An O interstitial defect (O_i) in ordered TiGe0.5Si1.5 [C222_1] was studied in r2SCAN, where its change of the cell's net moment with one O atom added equals 0.00 μB.

LiGaSe2 [I-42d] was studied in the study of doping limits (r2SCAN, against HSE06's band edges), where its n-type doping limit below the conduction-band bottom equals 0.543 eV and its p-type doping limit above the valence-band top equals 0.31 eV.

SmRhIn2 [Cmcm] was studied in r2SCAN, where its formation energy equals -0.73 eV/atom.

Sr2CdAs2 [Cmc2_1] was studied in HSE06+D3, where its volume equals 27.2 Å³/atom. When it is measured, the volume is 28.52 Å³/atom (150 K, diffraction).